orthorhombic HfSi₃C₄ [Amm2] was studied in r²SCAN (remark: without LO-TO splitting), where its highest zone-center phonon equals 868 cm⁻¹.
trigonal Na₆OTe₂ [P-3m1] was studied in PBEsol+D4, where its elastic constant C33 equals 44.06 GPa, its elastic constant C44 equals 18.91 GPa, its Poisson's ratio (Hill average) equals 0.239, its longitudinal speed of sound in a polycrystal equals 3.876 km/s, its transverse speed of sound in a polycrystal equals 2.268 km/s and its elastic Debye temperature equals 264.7 K.
rhombohedral ordered Ga₀.₆Al₀.₄P₀.₄Sb₀.₆ [R3m] was studied in DFT-LDA (remark: doubtful: it includes the strain energy of another functional's geometry), where its formation energy equals -0.2 eV per atom.
Within GGA-PBEsol, trigonal Sn₇Ge₃PbSi [P3m1] is found to have a transverse speed of sound in a polycrystal of 2.064 km/s and an elastic Debye temperature of 218.1 K.
Within rVV10, orthorhombic Cs₂SnBrCl₃I₂ [Fmm2] (remark: doubtful: it includes the strain energy of another functional's geometry) is found to have a formation energy of -1.5 eV per atom.
Ga2PAs [P3m1] (-0.5% biaxial strain in the (0001) plane) was studied in r²SCAN, where its strain normal to the (0001) plane equals 0.175 %.
Within M06, rhombohedral Ca₂CuO₂Cl [R-3m] is found to have a calculated band gap of 5.3 eV.
rhombohedral RbK₄AuSb₂ [R-3m] was studied in r²SCAN+D3(BJ) (remark: doubtful: it includes the strain energy of another functional's geometry), where its formation energy equals -0.6 eV per atom.
Within PET-OMat-S (machine-learned potential), MgSrAu2Zn2 [P-3m1] (remark: without LO-TO splitting) is found to have a highest zone-center phonon of 200 cm⁻¹.
trigonal Zr₃S₅Te [P31m] was studied in vdW-DF3-opt1, where its hole mass (harmonic mean over directions) equals 0.548 m_e.
Within HSE03, TiAg [Pmma] (-2.4% biaxial strain in the (010) plane) is found to have a magnetic moment of 0.8 μB per atom.
orthorhombic Ca₂RhNiZn [Imm2] was studied in HISS, where its volume equals 20 Å³ per atom.
Within PET-OMAD-S (machine-learned potential), tetragonal LaPdZnSi₂ [I-4m2] is found to have a volume of 18 Å³ per atom.
Within rMS-RPBEl, Y6NbO12 [R-3] (remark: doubtful: it includes the strain energy of another functional's geometry) is found to have a formation energy of -3.2 eV per atom.
tetragonal TaW₂Ga [P4/mmm] was studied in PET-OMAD-S (machine-learned potential), where its shear modulus (Hill average) equals 90.09 GPa, its Young's modulus (Hill average) equals 238.7 GPa, its elastic constant C11 equals 298.9 GPa, its elastic constant C12 equals 209.4 GPa, its elastic constant C13 equals 152.7 GPa and its elastic constant C33 equals 418.6 GPa.
Within PET-MAD-S 1.6 (machine-learned potential), Ga3BP3Sb [Amm2] is found to have a lowest optical phonon at the zone centre (negative if imaginary) of 80.46 cm⁻¹, a mean lattice thermal conductivity at 300 K of 42.86 W/(m K) and a mean lattice thermal conductivity at 300 K with a single isotope of each element of 44.80 W/(m K).
rhombohedral InB₃Sb₂As₂ [R3m] was studied in r²SCAN, where its density equals 5.806 g/cm³, its mean distance to the nearest neighbour equals 2.204 Å, its lattice constant a equals 3.762 Å, its lattice constant c equals 37.85 Å and its mean distance from the B site to its 4 nearest neighbours equals 2.249 Å.
Within GGA-PBEsol, rhombohedral AlBN₂ [R3m] (at 1.5 GPa) (remark: without LO-TO splitting) is found to have a highest zone-center phonon of 1029 cm⁻¹.
triclinic CaCl₄ [P-1] was studied in GGA-PBEsol, where its static dielectric constant equals 10.
monoclinic CsInZrF₆ [C2] was studied in HSE, where its calculated smallest direct gap equals 5.038 eV.
ilmenite-type MgSnO₃ [R-3] was studied in GGA-PBEsol, where its mean electronic relative permittivity equals 3.934, its long-wavelength refractive index (mean over directions) equals 1.984 and its birefringence (extraordinary less ordinary index) equals -0.098.
Within GGA-PBEsol, monoclinic ordered InSb₀.₇₅P₀.₂₅ [Cm] is found to have a longitudinal speed of sound in a polycrystal of 3.688 km/s, a transverse speed of sound in a polycrystal of 1.973 km/s and an elastic Debye temperature of 206.3 K.
Within QSGW, SnGe4Si [Imm2] (remark: doubtful) is found to have a calculated band gap of 0.8 eV.
Within GGA-PBEsol, wurtz-stannite ZnAg₂SiS₄ is found to have an electron effective mass of 0.19 electron masses.
tetragonal ordered CdS₀.₄Te₀.₆ [I-4m2] was studied in Stillinger-Weber (force field), where its elastic constant C44 equals 29.35 GPa, its Poisson's ratio (Hill average) equals 0.280, its longitudinal speed of sound in a polycrystal equals 3.810 km/s, its transverse speed of sound in a polycrystal equals 2.105 km/s and its elastic Debye temperature equals 224.5 K.
monoclinic CO₂ [C2] was studied in r²SCAN, where its volume equals 9 Å³ per atom. When CO2 (Pa-3) is measured, the volume is 14.82 Å³/atom (150 K, diffraction).
tetragonal Cs₂KZrOH₅ [I4mm] (+0.5% uniaxial strain along [100]) was studied in GLLB-SC, where its calculated band gap equals 4.7 eV.
trigonal HfPtSSe₃ [P3m1] (+4.5% biaxial strain in the (0001) plane, other dimensions held) was studied in SCAN, where its calculated band gap equals 0.7 eV.
Within r²SCAN+D3(BJ), Al4O4I3Br [Cm] is found to have an electron effective mass of 0.60 electron masses.
Within GGA-PBEsol, NbVAl [Imma] is found to have a longitudinal speed of sound in a polycrystal of 6.656 km/s, a transverse speed of sound in a polycrystal of 3.561 km/s and an elastic Debye temperature of 477.6 K.
rhombohedral ScGaZnO₄ [R3m] was studied in DFT-LDA, where its volume equals 11 Å³ per atom.
Within WC, monoclinic Zr₄CN₃ [P2/m] is found to have a formation energy of -1.8 eV per atom.